Calculations on Si2TaTi (space group P-6m2) (uniaxial strain ∥ [001]: +1.2%) with MACE-MPA-0 (machine-learned potential) yield a volume of 15.5 Å³/atom.

Calculations on Cl6CsRbTi (space group F-43m) with rSCAN (remark: doubtful) yield a hole mass (harmonic mean over directions) of 1.712 m_e.

With BLYP, we obtain for Mo5W (space group P2/m) a calculated band gap of 0.00 eV.

Calculations on O8Si3Sn (space group P2/m) (uniaxial strain ∥ [001]: +0.75%) with PBEsol yield a hole mass (harmonic mean over directions) of 1.346 m_e, an energy relative to the unstrained cell of 0.347 meV/atom and a uniaxial stress, positive in tension of 1.897 GPa.

With PET-MAD-S 1.6 (machine-learned potential), we obtain for S7SeSn4 (space group R3m) a volume of 24.0 Å³/atom.

With PBEsol+D3(BJ), we obtain for InBP2 (space group R3m) a density of states within about 0.2 eV of the Fermi level of 0.147 states/eV per atom.

Calculations on Bi2Li3PS6 (space group P-3m1) with PBE yield a mean electron effective mass of 0.25 m_e.

Calculations on AuBiBr6Cs2 (space group P4/mmm) with WC yield a shear modulus (Hill average) of 9.36 GPa, a Young's modulus (Hill average) of 25.13 GPa, an elastic constant C11 of 62.89 GPa, an elastic constant C12 of 11.85 GPa, an elastic constant C13 of 12.41 GPa and an elastic constant C33 of 43.41 GPa.

Calculations on N2VZr (space group Pmmn) with LDA yield a density of states within about 0.2 eV of the Fermi level of 0.615 states/eV per atom and a largest spin moment on one atom of 0.000 μB.

Calculations on Cr2IP (space group P3m1) with rev-vdW-DF2 yield a volume of 19.9 Å³/atom.

With rev-vdW-DF2, we obtain for C4GePb2Si3 (space group P3m1) ((0001)-plane biaxial strain: -0.75%) a strain normal to the (0001) plane of 0.031 %.

Calculations on GeO6Si2 (space group C222) ((001)-plane biaxial strain: -1.6%) with rigid-ion Morse (force field) yield a volume of 14.7 Å³/atom.

Calculations on Br3Li6N (space group Fm-3m) with PBEsol yield a volume of 17.5 Å³/atom. When it is measured, the volume is 17.59 Å³/atom (diffraction).

With MACE-MPA-0 (machine-learned potential), we obtain for K2NbO6Ta (space group Pmm2) a volume of 13.4 Å³/atom.

Calculations on As4Ga3In3Sb2 (space group Pm) with MACE-MPA-0 (machine-learned potential) yield a bulk modulus of 48 GPa.

With r²SCAN+rVV10, we obtain for Hg3S2Te (space group I4/mmm) a formation energy of -0.09 eV/atom.